First-principles data

[DFT (PBEsol)] rhombohedral InGaPAs (R3m) (remark: without LO-TO splitting): top zone-centre optical mode = 315 1/cm
[DFT (LDA)] tetragonal KHF2 (I4/mcm), +2.4% biaxial strain in the (110) plane (remark: without LO-TO splitting): top zone-centre optical mode = 1757 1/cm; vs experimental value: unstrained KHF2 (I4/mcm): highest zone-centre phonon 1450 cm⁻¹ (infrared absorption between 90 and 293 K)
[DFT (PBEsol)] SnSi7C8 (P3m1), -3% uniaxial strain along [0001] (remark: without LO-TO splitting): top zone-centre optical mode = 977 1/cm
[PW91] tetragonal ordered Cd0.5Hg0.5Te (P-4m2) (remark: without LO-TO splitting): top zone-centre optical mode = 136 1/cm
[BLYP] tetragonal HfO2 (P42/nmc), at 8 GPa (remark: without LO-TO splitting): top zone-centre optical mode = 671 1/cm; vs experimental value: HfO2 (P21/c) at ambient pressure: highest zone-centre phonon 773 cm⁻¹ (Raman scattering)
[MACE-MPA-0 (machine-learned potential)] HgZn3Se4 (Cm) (remark: without LO-TO splitting): top zone-centre optical mode = 198 1/cm
[DFT (PBEsol)] 2H-ZnSe (remark: without LO-TO splitting): top zone-centre optical mode = 213 1/cm; vs experimental value: ZnSe (zincblende, F-43m): highest zone-centre phonon 207 cm⁻¹ (Raman scattering)
[PBE+D3(BJ)] hexagonal NbWS4 (P-6m2) (remark: without LO-TO splitting): top zone-centre optical mode = 420 1/cm
[SevenNet-l3i5 (machine-learned potential)] monoclinic GdAlO3 (C2/m) (remark: without LO-TO splitting): top zone-centre optical mode = 758 1/cm
[DFT (LDA)] hexagonal SiC (P-6m2) (remark: without LO-TO splitting): top zone-centre optical mode = 1025 1/cm; vs experimental value: SiC (3-layer polytype, F-43m): highest zone-centre phonon 795 cm⁻¹ (Raman)
[DFT (PBE)] tiemannite (HgSe), +4.5% biaxial strain in the (001) plane (remark: without LO-TO splitting): top zone-centre optical mode = 111 1/cm; vs experimental value: unstrained HgSe (F-43m): highest zone-centre phonon 132 cm⁻¹ (far-infrared reflectivity)
[PET-OMat-S (machine-learned potential)] rock-salt NbC (Fm-3m), -2.4% biaxial strain in the (001) plane (remark: without LO-TO splitting): top zone-centre optical mode = 564 1/cm; vs experimental value: unstrained NbC (Fm-3m): zone-centre TO phonon 17 THz (zone-centre optical mode, TO and LO not distinguished)
[rVV10] trigonal PtS2 (P-3m1) (remark: without LO-TO splitting): top zone-centre optical mode = 318 1/cm; vs experimental value: PtS2 (P-3m1): highest zone-centre phonon 343 cm⁻¹ (film, Raman)
[WC] trigonal BaSi2 (P-3m1), on the lattice of CaSi2 (remark: without LO-TO splitting): top zone-centre optical mode = 523 1/cm; vs experimental value: BaSi2 (orthorhombic, Pnma): highest zone-centre phonon 486 cm⁻¹ (film, Raman microscopy)
[DFT (PBEsol)] MoS2, two-dimensional structure, +0.75% uniaxial strain along a shortest lattice vector (remark: without LO-TO splitting): top zone-centre optical mode = 471 1/cm
[PET-OMat-S (machine-learned potential)] cubic TiAgCu2 (Fm-3m) (remark: without LO-TO splitting): top zone-centre optical mode = 234 1/cm
[SevenNet-0+D3(BJ) (machine-learned potential)] tetragonal ordered HgCl0.5I0.5 (I4mm), +3% uniaxial strain along [110] (remark: without LO-TO splitting): top zone-centre optical mode = 234 1/cm
[PET-MAD-S 1.6 (machine-learned potential)] orthorhombic ordered Si0.5Ge0.5 (Pmma), -2.4% uniaxial strain along [001], other dimensions held (remark: without LO-TO splitting): top zone-centre optical mode = 497 1/cm; vs experimental value: Si0.5Ge0.5 (diamond-type random alloy, Fd-3m): highest zone-centre phonon 490 cm⁻¹ (film, 300 K, Raman scattering)
[PET-OMAD-S (machine-learned potential)] trigonal AgCuCl2 (P3m1), at 4 GPa (remark: without LO-TO splitting): top zone-centre optical mode = 327 1/cm
[DFT (PBEsol)] NbWCN (Pmm2) (remark: without LO-TO splitting): top zone-centre optical mode = 670 1/cm
[SevenNet-l3i5 (machine-learned potential)] CoPdGe (P-62m) (remark: without LO-TO splitting): top zone-centre optical mode = 266 1/cm
[PET-OMAD-S (machine-learned potential)] trigonal PbZn2SSe2 (P-3m1) (remark: without LO-TO splitting): top zone-centre optical mode = 222 1/cm
[PET-OMat-S (machine-learned potential)] open-framework Si (Si24) (Cmcm), -2.25% biaxial strain in the (001) plane, other dimensions held (remark: without LO-TO splitting): top zone-centre optical mode = 548 1/cm; vs experimental value: unstrained Si (diamond cubic, Fd-3m): highest zone-centre phonon 520 cm⁻¹ (single crystal, micro-Raman)
[DFT (PBE)] HfSeO, sheet (remark: without LO-TO splitting): top zone-centre optical mode = 449 1/cm